Simulation summary

Task: estimate the PET-OMat-S (machine-learned potential) result for ordered Ba$_{0.5}$Sr$_{0.5}$NbO$_{3}$ (P4/mmm, no. 123).
Answer: atomic volume 14.0 Å3/atom

Task: estimate the GGA-PBEsol result for Ni$_{2}$HgSn (P6mm, no. 183).
Answer: atomic volume 16.8 Å3/atom

Task: estimate the LDA result for SrZrO$_{2}$Se (P4/mmm, no. 123).
Answer: atomic volume 18.1 Å3/atom

Q: What does PET-MAD-S 1.6 (machine-learned potential) give for TaWC$_{2}$ (R$\bar{3}$m, no. 166)?
A: The atomic volume is 10.7 Å3/atom.

In experiments on VC (Fm-3m), the volume is 9.14 Å³/atom (diffraction).
Task: estimate the rVV10 result for B1 VC.
Answer: atomic volume 9.2 Å3/atom

Task: estimate the GGA-PBE result for MnCoNi2 (Pmmm) (-1.6% biaxial strain in the (001) plane) (remark: not the ground state).
Answer: atomic volume 11.2 Å3/atom

Q: What does GGA-PBEsol give for K2TaNbO6 (P4/mmm)?
A: The atomic volume is 12.6 Å3/atom.

Task: estimate the PET-MAD-S 1.6 (machine-learned potential) result for Al2NP (P3m1) (+1% biaxial strain in the (0001) plane).
Answer: atomic volume 15.1 Å3/atom

Q: What does EAM (force field) give for TaW (Cmmm, no. 65) (+1.2% biaxial strain in the (001) plane)?
A: The atomic volume is 17.0 Å3/atom.

Task: estimate the MACE-MPA-0 (machine-learned potential) result for FeMoPAs (P3m1, no. 156).
Answer: atomic volume 13.9 Å3/atom

In experiments on ZrIr3 (Pm-3m), the volume is 15.29 Å³/atom (diffraction).
Q: What does GGA-PBE give for Cu3Au-type ZrIr$_{3}$?
A: The atomic volume is 15.7 Å3/atom.

Task: estimate the GGA-PBE result for Er$_{3}$Cr$_{2}$GeSi$_{2}$ (Cmcm, no. 63).
Answer: atomic volume 19.3 Å3/atom

Q: What does LDA give for CoNiSi$_{2}$ (P2$_{1}$, no. 4) (+2% uniaxial strain along [001])?
A: The atomic volume is 10.6 Å3/atom.

Task: estimate the GGA-PBEsol result for AgCu$_{3}$O$_{2}$ (Cmce, no. 64) (-2% uniaxial strain along [100]).
Answer: atomic volume 13.8 Å3/atom

Task: estimate the GFN1-xTB (tight binding) result for Ga$_{3}$Al$_{3}$P$_{4}$As$_{2}$ (Pmm2, no. 25) (+1% uniaxial strain along [010]).
Answer: atomic volume 22.2 Å3/atom

Q: What does CHGNet 0.3.0 (machine-learned potential) give for HgGaSn2O6 (R3) (+3% biaxial strain in the (0001) plane)?
A: The atomic volume is 13.1 Å3/atom.